Calculated properties

crystal  space group  case  method  remark  result  observed
monoclinic Al₄CdO₇  C2/c  -  PBE0@PBE  -  theoretical Eg 5.62 eV  -
PtSSe  -  free-standing 2D crystal, both in-plane lattice constants changed by +1.6%  GFN1-xTB (tight binding)  -  lowest optical phonon frequency at Γ (imaginary shown as negative) 172.6 1/cm  -
orthorhombic TiCaO₃  -  +2% equibiaxial strain in (001)  DFT-PBEsol  -  electron band mass 0.69 m_e  -
monoclinic AlIn₃Sb₄  Pm  -2% axial strain in the [100] direction  DFT-PBE  -  maximum distance from Al to its first-shell neighbors 2.756 angstrom; mean transverse normal strain 0.557 %  -
tetragonal SnSrLi₂S₄  I-42m  uniaxially strained by +2.4% along [100], zero transverse strain  GW (G₀W₀@PBE)  -  theoretical Eg 3.87 eV  unstrained SnSrLi2S4 (I-42m): band gap = 3.1 eV (powder, optical absorption edge)
rhombohedral Nb₂Ta₃C₅  R-3m  +0.5% equibiaxial strain in (0001)  DFT-PBEsol  -  cell volume per atom 11.1 A^3/atom  -
tetragonal Al₂InP₃  I-4m2  -  PET-MAD-S 1.6+D3(BJ) (machine-learned potential)  -  cell volume per atom 21.8 A^3/atom  -
MnNbBr6  P-31m  -  DFT-PBE  doubtful  density of electronic states g(E) within roughly 0.2 eV on either side of the Fermi level 0.273 states/eV per atom; spin polarization near EF -95.61 %  -
NaAuTe  P63/mmc  +1% uniaxial strain along [0001], other dimensions held  vdW-DF  -  strain-induced change in total energy 0.329 meV/atom; σ (uniaxial, tension positive) 0.334 GPa  -
trigonal YScN₂  P3m1  -  DFT-PBE  -  C13 92.25 GPa; C33 167.9 GPa; C44 102.6 GPa; Hill-averaged Poisson ratio 0.330; polycrystalline longitudinal sound velocity 6.720 km/s; transverse wave speed cT in a polycrystalline solid 3.385 km/s  -
tetragonal AlCuTi₂  P4/mmm  -  TPSS  -  density of electronic states g(E) within roughly 0.2 eV on either side of the Fermi level 0.998 states/eV per atom  -
trigonal Zn₂SSe  P3m1  -  DFT-PBE  -  incompressibility 62 GPa  -
cubic perovskite AlYO₃  Pm-3m  -  GW (G₀W₀@PBE)  -  theoretical Eg (direct) 5.281 eV  -
trigonal Ge₅Si  P3m1  +2% equibiaxial strain in (0001)  Tersoff (force field)  without LO-TO splitting  highest Γ-point phonon frequency 416 1/cm  -
rhombohedral Ge₂As₂STe₄  R3m  +2% equibiaxial strain in (0001)  rev-vdW-DF2  -  strain-induced change in total energy 5.806 meV/atom; average in-plane stress (σxx + σyy)/2 (tensile > 0) 1.716 GPa  -
hexagonal WGe  P-6m2  -  AM05  without LO-TO splitting  highest Γ-point phonon frequency 280 1/cm  -